First-principles data

Compound; Space group; Functional; Cell volume per atom [Å³ per atom]; experimental value
OsFe3B4; Pm, no. 6; PET-OMat-S (machine-learned potential); 9; -
open-framework silicon (Si24); -; r2SCAN meta-GGA; 22; Si (Fd-3m): volume 20.02 Å³/atom (diffraction)